Within PET-MAD-S 1.6 (machine-learned potential), hexagonal B2Mo (#191) (with the lattice vectors of VB2) is found to have a bulk modulus B0 of 457 GPa. Experimentally, B2Mo (P6/mmm) has a bulk modulus of 317 GPa (powder, synchrotron XRD in a diamond anvil cell to 32.1 GPa).
tetragonal IrRh2Ta (#123) was studied in PET-OMAD-S (machine-learned potential), where its bulk modulus B0 equals 281 GPa.